Computed values

- triclinic Sn5Pb3O12 (P1): r2SCAN+rVV10 atomic volume 14.6 Å3/atom
- tetragonal Ag2InBSe4 (I-4): r2SCAN+D3(BJ) atomic volume 23.1 Å3/atom
- hexagonal BaPt3Si2 (P6/mmm): OFR2 atomic volume 18.3 Å3/atom
- trigonal Pt3Au2Cu (P-3m1): EAM (force field) atomic volume 15.0 Å3/atom
- orthorhombic Ru2PtNi (Pmm2): MACE-MPA-0 (machine-learned potential) atomic volume 13.7 Å3/atom
- TiRu2In (Fm-3m): TM atomic volume 15.4 Å3/atom
- SrCaSb4 (P-1): r2SCAN-L atomic volume 31.0 Å3/atom
- hexagonal Ti2CSb (P63/mmc): mBEEF atomic volume 14.6 Å3/atom
- MgSnF6 (R-3): r2SCAN+D3(BJ) atomic volume 12.9 Å3/atom
- orthorhombic K2AuP (Cmcm): PBEsol+D3(BJ) atomic volume 25.3 Å3/atom [experiment: volume 27.90 Å³/atom (diffraction)]
- tetragonal KNaLi2Te2 (P4mm): hybrid DFT (HSE06) atomic volume 27.7 Å3/atom
- orthorhombic SrCdZn2In (Imm2): hybrid DFT (HSE06) atomic volume 24.3 Å3/atom